DFT results

- orthorhombic GeSn3O8 (Pmmm): DFT (LDA) calculated band gap 0.73 eV
- delafossite copper gallium oxide: HISS calculated band gap 3.46 eV; vs experimental value: band gap 2.55 eV (powder, optical absorption)